First-principles data

NbMoN2 (space group P-3m1)
functional: PBE
density of states N(E) averaged over approximately E<sub>F</sub> ± 0.2 eV: 0.402 states/eV per atom

Cr2CN (space group P4/mmm)
functional: PBEsol
remark: not the ground state
density of states N(E) averaged over approximately E<sub>F</sub> ± 0.2 eV: 0.720 states/eV per atom
mean Fermi velocity ⟨v<sub>F</sub>⟩: 2.556 10⁵ m/s
spin polarisation near the Fermi level: 27.36 %
maximum local spin moment: 1.891 μB

rock-salt lanthanum antimonide (space group Fm-3m), under biaxial strain of -2% in the (001) plane
functional: WC+SOC
density of states N(E) averaged over approximately E<sub>F</sub> ± 0.2 eV: 0.160 states/eV per atom
mean Fermi velocity ⟨v<sub>F</sub>⟩: 4.672 10⁵ m/s

fcc platinum
functional: PBE
density of states N(E) averaged over approximately E<sub>F</sub> ± 0.2 eV: 1.908 states/eV per atom
mean Fermi velocity ⟨v<sub>F</sub>⟩: 4.034 10⁵ m/s
Voigt–Reuss–Hill shear modulus: 53.15 GPa
isotropic Young's modulus in the Voigt–Reuss–Hill (VRH) scheme: 148.7 GPa
c<sub>11</sub>: 301.4 GPa
c<sub>12</sub>: 218.3 GPa
observed: shear modulus 59.7 GPa, Young's modulus 173 GPa (fcc), C11 346.7 GPa (single crystal, 300 K), C12 254 GPa (extrapolated to 0 K)

RePd<sub>9</sub> (space group P-6m2)
functional: LDA
density of states N(E) averaged over approximately E<sub>F</sub> ± 0.2 eV: 1.753 states/eV per atom

ThCr2Si2-type KNi2Se2 (space group I4/mmm), at 1.5 GPa
functional: PBE
density of states N(E) averaged over approximately E<sub>F</sub> ± 0.2 eV: 1.137 states/eV per atom

Rh<sub>6</sub>PtNi (space group P-6m2), cell parameters taken from Co<sub>6</sub>PtNi
functional: BLYP
density of states N(E) averaged over approximately E<sub>F</sub> ± 0.2 eV: 1.506 states/eV per atom

alpha-zirconium
functional: PBEsol
density of states N(E) averaged over approximately E<sub>F</sub> ± 0.2 eV: 1.010 states/eV per atom
mean Fermi velocity ⟨v<sub>F</sub>⟩: 3.394 10⁵ m/s